Simulation summary

We ran r²SCAN on cubic cesium silver bismuth bromide (Cs2AgBiBr6) [Fm-3m] and found that its formation energy is -1.42 eV per atom. We ran PBEsol on orthorhombic Co4GaAl2Sn [Pmmm] and found that its formation energy is -0.34 eV per atom. When cubic CrMn2Ga [Fm-3m] is calculated with SOGGA (remark: doubtful), the elastic Debye temperature is 510.0 K. We ran PBEsol+D3(BJ) on rhombohedral NaInS2 [R-3m] and found that its volume is 19.8 Å³ per atom. As measured, it has a volume of 20.76 Å³/atom (diffraction). We ran vdW-DF3-opt2 on HfNb3S6Te2 [P3m1] and found that its computed band gap is 0.00 eV. We ran PBEsol on rhombohedral NiB4 [R-3m] (-2% biaxial strain parallel to (0001)) (remark: without LO-TO splitting) and found that its highest zone-center phonon is 964 cm⁻¹. We ran WC on orthorhombic HgZn3SeTe3 [Pmm2] and found that its computed smallest direct gap is 0.212 eV. We ran r2SCAN+D3(BJ)-ATM on tetragonal zinc cyanamide (ZnCN2) [I-42d] (-1% axial strain in the [110] direction) and found that its mean electronic relative permittivity is 3.480 and its long-wavelength refractive index (mean over directions) is 1.865. We ran r²SCAN on rhombohedral Ca2MgGa3 [R-3m] and found that its density is 4.003 g/cm³, its mean distance to the nearest neighbour is 2.972 Å, its lattice constant a is 5.758 Å, its lattice constant c is 13.59 Å and its mean distance from the Ga site to its 6 nearest neighbours is 2.856 Å. When monoclinic Nb6C2ON3 [Cm] ((001) biaxial strain, ε_∥ = +2.4%, ε_⊥ = 0) is calculated with r²SCAN, the lowest optical phonon at the zone centre (negative if imaginary) is 173.9 cm⁻¹. When trigonal Sn4HfS4Se6 [P3m1] (in the Sn4GeS4Se6 lattice) is calculated with HSE06+D3(BJ), the computed band gap is 1.30 eV. We ran LDA on orthorhombic InSbS3 [Pmn2_1] and found that its computed band gap is 0.69 eV. When Ta4GeSn3 [P-43m] is calculated with r²SCAN, the density is 8.178 g/cm³, the mean distance to the nearest neighbour is 2.583 Å, the lattice constant a is 6.162 Å and the mean distance from the Ta site to its 4 nearest neighbours is 2.672 Å. When triclinic Cs4TlI3Cl2 [P1] is calculated with r2SCAN+SOC, the formation energy is -1.79 eV per atom. We ran LDA on triclinic AuSeCl [P-1] and found that its electron effective mass is 0.29 electron masses. When Ta2WNb [F-43m] (on the lattice of Ta2WMo) is calculated with HSEsol, the computed band gap is 0.00 eV. We ran r²SCAN on SrCN2 [C2/m] and found that its shear modulus (Hill average) is 12.81 GPa, its Young's modulus (Hill average) is 35.96 GPa, its highest zone-centre vibration of the computed cell is 2071 cm⁻¹, its Poisson's ratio (Hill average) is 0.404, its longitudinal speed of sound in a polycrystal is 5.089 km/s and its transverse speed of sound in a polycrystal is 2.042 km/s. We ran HSE06 on CsLiGeF6 [P312] (+1.5% biaxial strain in the (0001) plane) and found that its computed smallest direct gap is 8.491 eV, its energy relative to the unstrained cell is 1.192 meV/atom and its mean in-plane stress, positive in tension is 0.725 GPa. When monoclinic Ba2Sr4Se3Te3 [C2/m] is calculated with PET-OMat-S (machine-learned potential), the bulk modulus is 34 GPa. When sanmartinite (zinc tungstate) (uniaxial [001] strain of +2.4%, laterally clamped) is calculated with PBEsol, the computed band gap is 2.87 eV. We ran TPSS on tetragonal Ni4ZnAl3 [P4/mmm] (remark: doubtful: it includes the strain energy of another functional's geometry) and found that its formation energy is -0.57 eV per atom. We ran PBEsol+DMFT on Tl2AgRhH6 [P-3m1] and found that its largest lasting moment of a d shell in the paramagnet is 0.000 μB and its largest instantaneous moment of a d shell is 1.113 μB. We ran BEEF-vdW on Si2CSn [Fmm2] (-1.5% biaxial strain in the (010) plane) and found that its energy relative to the unstrained cell is 5.676 meV/atom and its mean in-plane stress, positive in tension is -3.183 GPa. We ran PBEsol on cubic ZrAuAl [F-43m] and found that its lowest optical phonon at the zone centre (negative if imaginary) is 194.1 cm⁻¹. When rhombohedral SnAs2Se4 [R-3m] is calculated with r²SCAN, the electron effective mass is 0.16 electron masses. When orthorhombic ZrPtNiCu [Pmmm] is calculated with r²SCAN, the density of states within about 0.2 eV of the Fermi level is 0.803 states/eV per atom, the mean Fermi velocity is 2.970 10⁵ m/s, the Drude plasma energy (mean over directions) is 4.270 eV and the resistivity times mean free path, ρλ (mean over directions) is 11.15 10⁻¹⁶ Ω m². We ran r2SCAN+rVV10 on trigonal Mo2SnS2Se4 [P3m1] and found that its lowest optical phonon at the zone centre (negative if imaginary) is -52.54 cm⁻¹. We ran PBEsol on orthorhombic strontium indate (SrIn2O4) [Ama2] and found that its lowest optical phonon at the zone centre (negative if imaginary) is -62.77 cm⁻¹. We ran PET-OMat-S (machine-learned potential) on orthorhombic VCrB [Ima2] and found that its volume is 10.0 Å³ per atom. When monoclinic MgCd2SeTe2 [C2] is calculated with HSE06, the computed band gap is 1.28 eV. We ran PET-OMat-S (machine-learned potential) on delafossite copper indium oxide [R-3m] (remark: without LO-TO splitting) and found that its highest zone-center phonon is 627 cm⁻¹. When it is measured, the highest zone-centre phonon is 678 cm⁻¹ (3-layer polytype, powder, Raman). We ran HSE06 on rhombohedral cadmium selenide (CdSe) [R3m] (uniaxial [1-100] strain of -3%, laterally clamped) and found that its mean distance to the nearest neighbour is 2.629 Å, its shortest distance from Se to its first shell of neighbours is 2.628 Å and its longest distance from Se to its first shell of neighbours is 2.641 Å.